## Sn$_{4}$Ge$_{4}$SSe$_{7}$ (Pm), neutral Ge vacancy (site 3 of 3), 32-site supercell, all Δμ = 0 relative to the elemental phases
rVV10 results
formation energy: 1.54 eV

## intermetallic CaMg$_{2}$Pd$_{9}$ (P4/mmm), neutral Pd vacancy (site 2 of 4), simulation box of 24 atoms
PBEsol results
density of states within about 0.4 eV of the Fermi level: 0.774 states/eV per atom

## lithium vanadium fluoride Li$_{2}$VF$_{6}$ (P4$_{2}$/mnm), neutral Li vacancy, simulation box of 36 atoms
PBEsol results
calculated widest gap near the Fermi level: 3.116 eV
calculated gap between filled and empty levels: 0.000 eV

## zinc bismuth fluoride ZnBi$_{2}$F$_{12}$ (P$\bar{1}$), free-standing 2D crystal, 1 monolayer
r2SCAN+D3(BJ)+SOC results
formation energy: -2.02 eV/atom

## RhPoBr (C2/m)
optB88-vdW results
hole mass (harmonic mean over directions): 0.763 m_e
shear modulus (Hill average): 16.44 GPa
Young's modulus (Hill average): 42.32 GPa
Poisson's ratio (Hill average): 0.287

## intermetallic Ta$_{7}$W (P$\bar{4}$m2)
HSE06 results
density of states within about 0.4 eV of the Fermi level: 0.676 states/eV per atom

## manganese germanide Mn$_{3}$Ge (P6$_{3}$/mmc), In replacing Ge, 25% In substitution
PBEsol+DMFT results
largest lasting moment of a d shell in the paramagnet: 1.728 μB
largest instantaneous moment of a d shell: 2.532 μB

## Ga$_{6}$PSb$_{5}$ (Pm), neutral Sb vacancy (site 2 of 5), simulation box of 24 atoms
PBEsol results
density of states within about 0.4 eV of the Fermi level: 0.144 states/eV per atom

## Mo$_{2}$As$_{2}$P (Imm2)
r2SCAN+D3(BJ)-ATM results
formation energy: -0.36 eV/atom

## MgZn6O7 (Cm), neutral Zn vacancy (site 4 of 6), 28-atom cell
r2SCAN results
mean outward shift of the defect site's first shell of neighbours: 0.204 Å
largest shift of a host atom: 0.227 Å

## intermetallic FePt$_{2}$Au(110) slab (P4/mmm), t$_{film}$ = 7.8 Å
r2SCAN results
density of states within about 0.2 eV of the Fermi level: 0.626 states/eV per atom
spin polarisation near the Fermi level: -56.48 %
largest spin moment on one atom: 3.483 μB

## KBiSTe (R3m)
SG4 results
mean electronic relative permittivity: 9.935
long-wavelength refractive index (mean over directions): 3.152

## TlMnAsI6 (P312)
PBEsol results
remark: without LO-TO splitting
highest zone-center phonon: 176 cm-1

## pseudobrookite magnesium dititanate, Ga replacing Mg, 25% Ga substitution
r2SCAN results
lattice constant a: 3.723 Å
lattice constant b: 9.722 Å
lattice constant c: 10.05 Å
mean distance from the doped site to its 6 nearest neighbours: 2.034 Å
change in volume per atom: 0.167 %

## intermetallic LiCuAg$_{3}$Zn$_{4}$ (Imm2)
SevenNet-0 (machine-learned potential) results
transverse speed of sound in a polycrystal: 1.204 km/s
elastic Debye temperature: 163.9 K

## HfTi3Mn2 (P4/mmm)
PBEsol results
density of states within about 0.2 eV of the Fermi level: 1.191 states/eV per atom

## HfSSe (C2/c)
rev-vdW-DF2 results
remark: doubtful
electron effective mass: 0.49 m_e

## hafnium titanium carbide HfTi$_{3}$C$_{2}$ (P$\bar{3}$m1), neutral Hf vacancy, simulation box of 36 atoms
r2SCAN results
density of states within about 0.4 eV of the Fermi level: 0.741 states/eV per atom

## Bi5SbS3Te6, Se substituting for Te (site 2 of 6) in a sheet, 1 in 12
PBEsol results
lattice constant a: 4.190 Å
lattice constant b: 11.12 Å
height between the outermost atoms: 7.599 Å
mean distance from the doped site to its 6 nearest neighbours: 3.079 Å
change in area per atom: -0.638 %

## Ni4ZnAl3 (P4/mmm), (110) surface, 6.1 Å film
SG4 results
remark: doubtful: it includes the strain energy of another functional's geometry
surface energy: 1.86 J/m2

## Cu2HfSe3 (P21/m), neutral Cu-on-Hf antisite, 24-atom cell, from the pure elements
MACE-MPA-0+D3(BJ) (machine-learned potential) results
formation energy: 3.66 eV

## In2Ga6Se7S, Te substituting for Se (site 1 of 7) in a sheet, 1 in 14
HISS+SOC results
calculated widest gap near the Fermi level: 2.855 eV
calculated gap between filled and empty levels: 2.855 eV

## UTcC2 (Pnma), (001) surface, 11.0 Å film
rVV10+SOC results
remark: doubtful: it includes the strain energy of another functional's geometry
surface energy: 2.87 J/m2

## stishovite (silica), (001) facet, t$_{film}$ = 9.4 Å
r2SCAN results
calculated band gap: 3.36 eV
expt.: bulk SiO2 (P42/mnm): optical gap = 8.75 eV (single crystal, 290 K, optical absorption threshold)